Simulation summary

Formula  Space group  System  measured  Method  Remark  Result
α-trizinc divanadate  -  -  band gap 2.96 eV (powder, UV-vis absorption edge with integrating sphere)  G0W0 from r2SCAN  -  minimum over k of E_c(k) − E_v(k) in r2SCAN-based G0W0 4.76 eV; difference between the direct and fundamental band gaps (G0W0 from r2SCAN) 0.07 eV
Sn3VMo3SbO16  Pm, monoclinic  -  -  r2SCAN  -  average volume per atom 17 Å3/atom
LiMn31Si8B12  Pm  -  -  r2SCAN  -  mass per unit volume 6.06 g/cm^3; energy relative to competing phases 81 meV per atom; atomisation energy per atom 4.41 eV atom⁻¹; DOS at the Fermi level 0.43 per eV per atom
MgSnP2  P-4m2  -  -  r2SCAN+rVV10  -  net magnetic moment μ 0.0 μB per atom
BiCu3Mg2O6  C2/m  -  -  HSE06  -  theoretical bandgap energy 1.3 eV
Mg3HgS2Cl4  C2/m, monoclinic  -  -  HSE06  -  ΔE_f -1.6 eV atom⁻¹
K3Ba3NbO7  R3, rhombohedral  -  -  HSE06  -  net magnetic moment μ 0.0 μB per atom
Sr14Ni7O27  Immm, orthorhombic  neutral O-site vacancy (VO)  -  r2SCAN+U  -  vacancy-induced change in total magnetic moment 2.03 μ_B
Co3BeAl2  P4/mmm, tetragonal  -  -  r2SCAN  -  v_F (rms) 5.60 10⁵ m/s; ħω_p,a 4.84 eV; ω_p (E ∥ b) 4.84 eV; c-axis plasma energy ħω_p 3.78 eV
CeTe2I2  C2/m, monoclinic  -  -  r2SCAN+rVV10  -  K_0 9 GPa
CaPd3Se4  Pm-3n  (110) surface  -  r2SCAN  -  surface energy per unit area 0.6 J m-2
Sr2HfZrO6  P2_1/c, monoclinic  Cu in an interstitial position (Cu_i)  -  r2SCAN, against HSE06's band edges  -  donor level below the CBM 0.72 eV; defect acceptor level above the valence band edge 4.83 eV; deepest defect energy level (above the VBM or below the CBM, whichever is closer) 2.19 eV
ScPd2Cd  Fm-3m, cubic  neutral Pd-site vacancy (VPd)  -  r2SCAN with the RPA's correction  -  RPA-corrected E_f(V_Pd) 1.69 eV
silver tantalate(0001) surface  R-3, rhombohedral  sites: 1  -  RPA, on RPBE's structures  -  adsorption energy of CO in the random phase approximation -0.37 eV
La3Ge2Si  Cmcm  (021) surface  -  r2SCAN  on (021)  r2SCAN activation energy for N2 dissociation from the gas phase 0.00 eV
ScTiPd2  Fm-3m  -  -  r2SCAN  -  ΔE_f -0.7 eV atom⁻¹
CaCoZr2O6  R-3, rhombohedral  -  -  r2SCAN  the magnetic order is undecided  highest magnetic moment on any atom 2.57 μ_B; saturation magnetic polarisation J_s 0.28 T; FM stabilisation energy against the most favourable competing order 0.0 meV per magnetic atom
Cu5Si  C2/m  -  -  r2SCAN  -  K_0 163 GPa
Li3In2AlTe6  I-42d  (110) surface  -  r2SCAN+rVV10  -  ionisation energy 5.9 eV
lanthanum oxide bromide  P4/nmm, tetragonal  -  density 6.11 g/cm³ (PbFCl type, X-ray density from lattice constants, X-ray diffraction)  r2SCAN+rVV10  -  mass per unit volume 6.13 g/cm^3; atomisation energy per atom 6.19 eV atom⁻¹
GdAg4Cu4In3Ga4Se16  P-4, tetragonal  -  -  HSEsol  -  highest magnetic moment on any atom 7.01 μ_B; saturation magnetic polarisation J_s 0.10 T
ZrZnSi  Pnma, orthorhombic  -  -  r2SCAN  -  average volume per atom 16 Å3/atom
TiRh4SnBi2  I4/mmm, tetragonal  -  -  r2SCAN  -  ΔE_f -0.3 eV atom⁻¹
Sr2SbAs3O12  P-31m, trigonal  gap: HSE06, wavelength: 589, thickness: 500  -  an independent-particle absorption spectrum (r2SCAN, shifted to HSE06's gap)  -  theoretical absorption onset offset E_onset − E_g 0.54 eV; refractive index at 589 nm 1.80; double refraction for 589 nm light 0.047